[SCAN] tetragonal Ta4WRu3 (I4/mmm, no. 139): mean density of states in a window of roughly ±0.2 eV centred on EF = 0.739 states/eV per atom
[HSE12s] orthorhombic TiNb2Mo3 (Amm2, no. 38): average volume per atom = 16.2 Å³/atom
[PBEsol] orthorhombic ordered In2S2Te0.5Se0.5 (Imm2, no. 44), shear strain of +3% between the [010] and [001] directions (remark: without LO-TO splitting): highest phonon wavenumber at q = 0 (without LO–TO splitting) = 337 cm-1
[PBEsol] BaZnO2 (Cmcm) (remark: without LO-TO splitting): highest phonon wavenumber at q = 0 (without LO–TO splitting) = 632 cm-1
[HISS] tetragonal ScSbO4 (I4_1/a, no. 88) (remark: doubtful: the cell is unstable against strain in DFT): elastic constant C11 = 348.4 GPa, elastic constant C12 = 167.0 GPa, elastic constant C13 = 81.71 GPa, elastic constant C33 = 257.9 GPa, elastic constant C44 = 16.67 GPa
[r²SCAN+SOC] monoclinic GaAl2BAs4 (Pm, no. 6): formation energy per atom = -0.34 eV atom⁻¹
[MACE-MPA-0 (machine-learned potential)] rhombohedral KNa2BiBr6 (R3, no. 146), -0.8% biaxial strain parallel to (0001): average volume per atom = 35.3 Å³/atom
[rVV10] cubic K2YO6I (Fm-3m, no. 225), +2% biaxial strain parallel to (001): average volume per atom = 14.9 Å³/atom
[HSE06+BSE] orthorhombic ScAl2B2N5 (Imm2, no. 44), using the GaAl2B2N5 cell parameters: binding energy Eb of the lowest-energy direct exciton = 0.358 eV, refractive index at λ = 589 nm from the Bethe–Salpeter equation = 2.363
[PET-OMat-S (machine-learned potential)] tetragonal CaYPt2 (P4/mmm, no. 123): average volume per atom = 21.6 Å³/atom
[r²SCAN+rVV10] orthorhombic MnCoNi4 (Pmmm, no. 47): magnetic moment = 1.36 μB per atom
[PBEsol] c-BN, shear strain of +3% between the [110] and [001] directions (remark: without LO-TO splitting): highest phonon wavenumber at q = 0 (without LO–TO splitting) = 1087 cm-1 [expt.: unstrained BN (zinc blende, F-43m): highest zone-centre phonon = 1055 cm⁻¹ (UV Raman)]
[MS-B86bl] CdPb3Ga4O10 (P1) (remark: doubtful): hole effective mass (harmonic mean over directions) = 1.935 m0
[PBEsol] tetragonal VCuAl2 (P4/mmm, no. 123): ρ(300 K) = 9.2 μΩ cm
[HSE12s+SOC] cubic NiLi (Pm-3m, no. 221): average volume per atom = 10.9 Å³/atom
[r²SCAN+D3(BJ)-ATM] LuInOSe2 (P4/nmm): average volume per atom = 20.4 Å³/atom